Computed values

At the PBEsol level, monoclinic CoPd₂IrGe₈ (space group C2) (at 9 GPa) shows an average volume per atom of 15.2 Å^3/atom.

At the r2SCAN level, rhombohedral RbK₂Cu₃P₂ (space group R-3m) shows an average volume per atom of 23.7 Å^3/atom.

At the PBEsol level, YRh2GeP (space group I4mm) shows an average volume per atom of 16.2 Å^3/atom.

According to MACE-MPA-0 (machine-learned potential), orthorhombic ordered Mg₀.₅Cd₀.₅ (space group Pmma) has an average volume per atom of 21.5 Å^3/atom. As measured, it has a volume of 21.31 Å³/atom (diffraction).

At the r2SCAN-L level, orthorhombic ScZr₂Au₃Al₃ (space group Amm2) (+2% biaxial strain in the (001) plane) shows an average volume per atom of 18.9 Å^3/atom.

At the PET-OMat-S (machine-learned potential) level, tetragonal CaScSb₂ (space group I4/mmm) (+2.4% biaxial strain in the (001) plane) shows an average volume per atom of 29.7 Å^3/atom.

According to HSE06, rhombohedral Sc₃Zr₂N₄ (space group R-3m) has an average volume per atom of 13.0 Å^3/atom.

According to PET-MAD-S 1.6 (machine-learned potential), rhombohedral LiCa₂AgCl₆ (space group R3) (+2% biaxial strain in the (0001) plane) has an average volume per atom of 25.0 Å^3/atom.

At the PBEsol level, Pb2HgS3 (space group Immm) shows an average volume per atom of 23.9 Å^3/atom.

According to PET-MAD-S 1.6 (machine-learned potential), tetragonal CaZnBiSb (space group I4/mmm) (+0.5% biaxial strain in the (100) plane) has an average volume per atom of 27.2 Å^3/atom.

At the r2SCAN level, cubic BaYPd₄ (space group F-43m) shows an average volume per atom of 20.1 Å^3/atom.

According to PET-MAD-S 1.6+D3(BJ) (machine-learned potential), triclinic CaMgP₂Te₃Se₃ (space group P1) has an average volume per atom of 28.2 Å^3/atom.

At the GFN1-xTB (tight binding) level, bcc Sn (space group Im-3m) (at 4.5 GPa) shows an average volume per atom of 19.2 Å^3/atom. Measurements on Sn (I41/amd) at ambient pressure find a volume of 27.06 Å³/atom (298 K, diffraction).

According to r2SCAN+D3(BJ), monoclinic Hf₃SSe₃Te₂ (space group Cm) (+0.8% biaxial strain in the (100) plane) has an average volume per atom of 27.0 Å^3/atom.

According to PET-MAD-S 1.6+D3(BJ) (machine-learned potential), rhombohedral KInCl₃ (space group R3) has an average volume per atom of 30.5 Å^3/atom.

According to r2SCAN, Ag12In3Sn (space group P4/mmm) has an average volume per atom of 18.5 Å^3/atom.